r2SCAN+D3(BJ) gives rhombohedral GaIn3Se4 in R3m, rhombohedral (+1.6% uniaxial strain along [11-20], other dimensions held) a calculated Eg^dir of 0.666 eV.

DFT-HSE06 gives rhombohedral cadmium monosulfide (CdS) in R3m, rhombohedral a calculated Eg^dir of 2.168 eV. Experimentally, CdS (wurtzite, P63mc) has a band gap of 2.42 eV (at Γ).

PET-MAD-S 1.6 (machine-learned potential) predicts that orthorhombic SnRu3Sc2 in Cmmm, orthorhombic has a lowest optical-branch frequency at the BZ center (negative for an imaginary mode) of 95.97 cm-1.

TASK gives monoclinic YAs2P in Pm, monoclinic a DOS within ~0.2 eV of EF of 0.022 states/eV per atom.

DFT-HSE06 gives cubic stannic sulfide (SnS2) in Fd-3m, cubic (-3.6% uniaxial strain along [001], other dimensions held) a lowest optical-branch frequency at the BZ center (negative for an imaginary mode) of 61.01 cm-1.

DFT-PBEsol predicts that rhombohedral SnNa2GeCl6 in R3, rhombohedral (-1.5% uniaxial strain along [1-100], other dimensions held) has a calculated band-gap energy of 2.74 eV.

BLYP predicts that orthorhombic dimagnesium silicate (Mg2SiO4) in Cmc2_1, orthorhombic has a volume per atom of 9.3 Å³ per atom. Experiment gives Mg2SiO4 (Pnma) a volume of 10.34 Å³/atom (diffraction).

PET-MAD-S 1.6 (machine-learned potential) gives monoclinic Zn2K3RbSe4 in Cm, monoclinic a volume per atom of 30.1 Å³ per atom.

DFT-PBEsol predicts that rhombohedral Hg7S3SeTe3 in R3m, rhombohedral has an E_f of -0.14 eV per atom.

DFT-HSE06 gives rhombohedral LuLi3Br6 in R3, rhombohedral a calculated Eg^dir of 5.978 eV.

PET-OMAD-S (machine-learned potential) predicts that orthorhombic ZnHg2SeTe2 in Imm2, orthorhombic (-1.2% uniaxial strain along [100]) has a lowest optical-branch frequency at the BZ center (negative for an imaginary mode) of 14.87 cm-1.

HSE06+D3(BJ) predicts that monoclinic BiYS2Se in P2/m, monoclinic has an incompressibility of 42 GPa.

DFT (LDA) gives InClBr2 in P1 a calculated band-gap energy of 2.45 eV.

AM05 predicts that TaZrMn4 in F-43m (on the lattice of HfZrMn4) has a DOS within ~0.2 eV of EF of 1.271 states/eV per atom, an electron spin polarization in an energy window around EF of 24.33 % and a largest atomic spin magnetic moment of 0.850 μB.

DFT (LDA) gives tetragonal SnCo2Mn in P4/mmm, tetragonal a DOS within ~0.4 eV of EF of 0.612 states/eV per atom, an electron spin polarization in an energy window around EF of 27.89 % and a largest atomic spin magnetic moment of 3.090 μB. As measured, SnCo2Mn (L2_1, Fm-3m) has an ordered moment of 3.6 μB (for Mn).

DFT-PBEsol gives cubic rubidium hexabromoplatinate(IV) (Rb2PtBr6) in Fm-3m, cubic (on the lattice of Rb2PtCl6) an average nearest-neighbor distance ⟨dNN⟩ of 2.685 angstrom and an average distance from the Br site to the atoms in its nearest-neighbour shell of 2.454 angstrom.